DFT results

In experiments on unstrained GaCo2Fe (Fm-3m), the volume is 11.80 Å³/atom (diffraction).
Task: estimate the PET-OMat-S (machine-learned potential) result for full-Heusler GaCo<sub>2</sub>Fe ((001) in-plane biaxial strain of +1.6%).
Answer: volume 11.8 Å³ per atom